Computed values

DFT-r2SCAN gives LuCrB4 [Cmmm] (ISPIN = 1) a volume of 9.3 Å³ per atom.
HSE06+D3 predicts that LuTeCl [Cmcm] has a volume of 28.9 Å³ per atom.
r2SCAN+rVV10 gives KNaBeI4 [Pnma] a volume of 37.8 Å³ per atom.
Experiment gives GeTe (Fm-3m) a volume of 26.81 Å³/atom (diffraction). DFT-r2SCAN gives rocksalt GeTe a volume of 26.7 Å³ per atom.
DFT-r2SCAN predicts that CaPb3Sn [Cmmm] has a volume of 29.4 Å³ per atom.
vdW-DF3-opt2 predicts that SrAgCl [P4/nmm] has a volume of 25.1 Å³ per atom.
DFT-HSE06 predicts that BiAlTeO6 [P-31c] has a volume of 12.4 Å³ per atom.
r2SCAN+rVV10 gives GaNHF [P3m1] a volume of 10.1 Å³ per atom.
DFT-r2SCAN predicts that Zr3C2 [Fddd] has a volume of 15.7 Å³ per atom.
r2SCAN+rVV10 predicts that TaSbBrF7 [P1] has a volume of 17.5 Å³ per atom.
Measurements on WO2 (P21/c) find a volume of 11.09 Å³/atom (diffraction). DFT-r2SCAN gives WO2 [I4_1/amd] a volume of 10.7 Å³ per atom.
DFT-r2SCAN predicts that LiZrRuSn [F-43m] has a volume of 16.8 Å³ per atom.